## Cr [Im-3m]
r2SCAN results
elastic stiffness coefficient c44: 98.42 GPa
Hill-averaged Poisson ratio: 0.299
longitudinal sound speed in the polycrystalline material: 7.735 km s⁻¹
shear sound speed (polycrystalline): 4.139 km s⁻¹
θD from elastic constants: 614.9 K
lab value: C44 = 99 GPa (bcc, 298 K), Poisson's ratio = 0.21 (polycrystal, 295 K), longitudinal speed of sound = 6.65 km/s (isotropic), transverse speed of sound = 4.005 km/s (polycrystal, 293 K), Debye temperature = 630 K (calorimetric, low-temperature limit)

## ordered Si2.5Ge0.5N4 [Pm], +3% biaxial strain in (001), no Poisson relaxation
GFN1-xTB (tight binding) results
electron effective mass: 0.97 m₀

## C1 Hf1 [P6_3mc]
HSE06@PBE results
calculated direct gap Eg,dir: 1.635 eV

## RuNbO4 [Cmmm]
r2SCAN results
magnetic moment per atom: 0.2 μ_B/atom

## zinc-blende GaP [F-43m]
PET-MAD-S 1.6 (machine-learned potential) results
ΔEf: -0.5 eV/atom
lab value: formation enthalpy = -102.5 kJ/mol, or -0.5312 eV/atom (cubic, 298 K)

## ordered InP0.5As0.5 [P-4m2], uniaxial ε_[001] = +2%, ε⊥ = 0
PBEsol results
average nearest-neighbor distance: 2.592 Å
smallest first-neighbour distance of phosphorus: 2.577 Å
distance from P to its farthest first-shell neighbor: 2.577 Å

## SiSn [Pm-3m]
r2SCAN results
density of electronic states g(E) within roughly 0.2 eV on either side of the Fermi level: 0.497 states/eV per atom
Fermi-surface average of vF: 15.28 10⁵ m/s
total energy with respect to the I-4m2 structure: 201.6 meV atom⁻¹

## t-HfO2, +1.5% [001] uniaxial strain
PBEsol results
V/N: 11 Å³/atom
lab value: unstrained HfO2 (P21/c): volume = 11.53 Å³/atom (diffraction)

## Cu1 Li1 Na2 Te2 [P-6m2], keeping the LiNa2CuSe2 lattice
HSEsol results
calculated direct gap Eg,dir: 2.500 eV

## Co1 Ni1 O6 Ti2 [R3]
PBEsol results
unit cell dimension a: 5.010 Å
cell length c: 13.65 Å
mass density: 5.195 g/cm³
average nearest-neighbor distance: 1.905 Å
smallest first-neighbour distance of titanium: 1.875 Å
distance from Ti to its farthest first-shell neighbor: 2.093 Å

## 1T-TaSe2, (0001) plane strained biaxially by -2.25%
r2SCAN+rVV10 results
remark: without LO-TO splitting
highest-frequency Γ mode without LO–TO splitting: 277 1/cm

## ordered In0.5Al1.5O3 [R3], (11-20) plane strained biaxially by -1.5%
HSE06@PBE results
calculated Eg: 5.5 eV

## Sn4S5SeTe2 [Cm]
PET-OMAD-S (machine-learned potential) results
ΔEf: -0.3 eV/atom

## Ga6PAs3Sb2 [P3m1]
PBEsol results
remark: doubtful: it includes the strain energy of another functional's geometry
ΔEf: 0.0 eV/atom

## AuBr [P42/ncm]
PBE+D3(BJ) results
V/N: 27 Å³/atom
lab value: volume = 28.02 Å³/atom (diffraction)

## Hf1 N5 Nb2 V2 [R3m]
r2SCAN results
ΔEf: -1.3 eV/atom

## Fe2 Ni1 Pt1 [Cmmm], (010) plane strained biaxially by -3%
MACE-MPA-0 (machine-learned potential) results
E_strain: 18.23 meV atom⁻¹
mean in-plane normal stress in the tension-positive convention: -8.322 GPa

## Ge1 S1 Se1 Sn1, ultrathin sheet
HSEsol results
remark: doubtful
IP: 4.9 eV

## Al6 As6 In1 P1 [Imm2], keeping the GaAl6PAs6 lattice
WC results
electron effective mass: 0.36 m₀

## Fe3 N1 [P6_322]
MACE-MPA-0 (machine-learned potential) results
V/N: 10 Å³/atom
lab value: volume = 10.58 Å³/atom (diffraction)

## rock-salt TiN [Fm-3m]
GFN1-xTB (tight binding) results
longitudinal sound speed in the polycrystalline material: 8.187 km s⁻¹
shear sound speed (polycrystalline): 4.300 km s⁻¹
θD from elastic constants: 684.1 K
lab value: longitudinal speed of sound = 9.4 km/s (Brillouin scattering), transverse speed of sound = 5.72 km/s (Brillouin scattering), Debye temperature = 650 K

## w-BN [P6_3mc], (0001) plane strained biaxially by +2%
GFN1-xTB (tight binding) results
V/N: 6 Å³/atom
lab value: unstrained BN (F-43m): volume = 5.91 Å³/atom (diffraction)

## Al2 O3 [R-3], +1% [0001] uniaxial strain
PBEsol results
directionally averaged hole effective mass (harmonic mean): 2.041 m₀
E_strain: 0.776 meV atom⁻¹
tension-positive uniaxial stress: 3.153 GPa

## Al1 In1 O3 [P6_3/mmc], 3 GPa
PBE results
lowest Γ-point phonon frequency excluding acoustic modes (imaginary reported as negative): 91.30 1/cm
orientationally averaged electronic relative permittivity εr,∞: 3.926
n∞ (orientational average): 1.982
optical birefringence (extraordinary minus ordinary): -0.051